DFT results

Q: What does HSE12s give for Ag2HgI4 (101) (I-42m, No. 121) (11.3 Å slab)?
A: The calculated band gap is 2.76 eV.
In experiments on Ag2HgI4 (I-4), the band gap is 2.45 eV (nanostructure, diffuse reflectance).

Q: What does LAK give for PbSn2S2Se (Cmc21, No. 36)?
A: The calculated band gap is 1.19 eV.

Task: estimate the HSE06 result for ThZn4 (100) (I4/mmm, No. 139) (8.4 Å slab).
Answer: calculated band gap 0.00 eV

Task: estimate the HSE06 result for CaLaPt4In2 (P-6m2, No. 187).
Answer: calculated band gap 0.00 eV